DFT results

- tin oxide (SnO) in #31, nanosheet, thickness of 2 layers: HSE06@PBE CBM depth below vacuum 2.95 eV [experiment: SnO (P4/nmm): electron affinity 3.8 eV (printed film about 4 nm thick, UPS)]
- (0001)-oriented ilmenite-type MgTiO3 surface, d_slab = 9.2 Å: GGA-PBE CBM depth below vacuum 2.24 eV
- InGaSe2 in Cm, sheet, 1 layer: PBE+D3 (remark: doubtful) CBM depth below vacuum 4.07 eV
- ZrSSe in P3m1, sheet, 2 layers: PBE+D3(BJ) CBM depth below vacuum 5.25 eV
- lithium tantalum niobium nitride (Li2TaNbN4) in #12, (010) face, d_slab = 7.6 Å: PBE0@PBE CBM depth below vacuum 2.87 eV
- lanthanum silver copper silicide (La2AgCuSi2) in #187, (11-20) face, d_slab = 4.2 Å: GGA-PBEsol CBM depth below vacuum 3.38 eV
- SnPS3 in R-3, sheet, 2 layers: rev-vdW-DF2 CBM depth below vacuum 4.30 eV
- (10-10)-oriented wurtzite CdTe surface in #186, d_slab = 4.0 Å: GGA-PBE CBM depth below vacuum 3.66 eV [experiment: CdTe (F-43m): electron affinity 4.28 eV (p-type)]
- zinc-blende CdSe in F-43m, (110) surface, 8.8 Å film: HSE06@PBE CBM depth below vacuum 4.16 eV [experiment: CdSe (P63mc): electron affinity 4.95 eV (approximate value)]
- orthorhombic GeS in Pnma, sheet, 4 layers: HSE06@PBE CBM depth below vacuum 3.34 eV [experiment: GeS (Pnma): electron affinity 4.11 eV (photoemission ionisation energy minus band gap)]
- Ge2SSe in P21/m, sheet, 4 layers: rev-vdW-DF2 CBM depth below vacuum 3.86 eV
- MoW2S3Te3, sheet: GGA-PBE (remark: doubtful) CBM depth below vacuum 4.61 eV